First-principles data

We ran SevenNet-0 (machine-learned potential) on EuPbSeTe (space group R3m, no. 160) and found that its E_form is -1.18 eV atom⁻¹.

We ran PBE on BaSc2TiO6 (space group R32, no. 155) and found that its theoretical energy gap is 2.11 eV.

We ran MACE-MPA-0 (machine-learned potential) on Na3Ca2Cl7 (space group I4/mmm, no. 139) and found that its lowest optical phonon frequency at Γ (imaginary shown as negative) is -94.91 cm⁻¹.

When ordered Si0.5Ge0.5 (space group R-3m, no. 166) is calculated with MS2, the theoretical minimum direct band gap is 0.938 eV.

When zinc blende GaAs (space group F-43m, no. 216) (ε_biax = +2% in the (110) plane) is calculated with GFN1-xTB (tight binding) (remark: without LO-TO splitting), the top zone-centre optical mode is 209 cm⁻¹. Experiment gives unstrained GaAs (F-43m) a highest zone-centre phonon of 269.1 cm⁻¹ (polycrystal, 295 K, micro-Raman).

We ran r2SCAN on gamma-CuI (space group F-43m) (remark: without LO-TO splitting) and found that its top zone-centre optical mode is 130 cm⁻¹. In experiments on CuI (F-43m), the highest zone-centre phonon is 133 cm⁻¹ (single crystal, 80 K, Raman).

When Mg2Cd3Sn3O8 (space group P4mm, no. 99) is calculated with PBE+D3(BJ), the a-axis lattice constant is 4.031 Å, the cell length c is 15.86 Å, the calculated density is 5.606 g/cc and the mean distance to the closest neighbouring atom is 2.162 Å.

When cubic perovskite CaTiO3 is calculated with r2SCAN, the cell volume per atom is 11.5 A^3/atom. In the lab, CaTiO3 (Pnma) shows a volume of 11.17 Å³/atom (298 K, diffraction).

We ran PBEsol on ordered Hf0.5Ti0.5O2 (space group Pmn2_1, no. 31) (at p = 2 GPa) (remark: doubtful) and found that its electron effective mass m* is 1.57 m0.

When Y2Sc2BN5 (space group I4/mmm, no. 139) is calculated with PBE, the calculated density is 4.627 g/cc, the mean distance to the closest neighbouring atom is 1.939 Å, the a-axis lattice constant is 3.431 Å, the cell length c is 21.25 Å and the average nearest-neighbor distance at the 2-coordinate B site is 1.489 Å.

We ran Stillinger-Weber (force field) on ordered Cd0.5Zn0.5S (space group P3m1, no. 156) (ε_biax = -2.4% in the (10-10) plane) and found that its strain energy Es is 12.56 meV/atom and its ⟨σ∥⟩ (tension positive) is -3.873 GPa.

When a freestanding sheet of GaTe is calculated with PBEsol, the lowest optical phonon frequency at Γ (imaginary shown as negative) is 43.09 cm⁻¹.

We ran MACE-MPA-0 (machine-learned potential) on Sr2NbPbO6 (space group P4/mmm) and found that its cell volume per atom is 15.4 A^3/atom.

We ran PBEsol on Y2Ru3Fe3Si4 (space group P2/m, no. 10) and found that its average nearest-neighbor distance at the 20-coordinate Y site is 3.207 Å.

We ran PBEsol on PtNi3GeSi3 (space group Pm) (+2% biaxial strain in the (001) plane) and found that its cell volume per atom is 13.2 A^3/atom.

We ran PBEsol on ordered CdS0.2Se0.4Te0.4 (space group Imm2, no. 44) and found that its E_form is -0.48 eV atom⁻¹.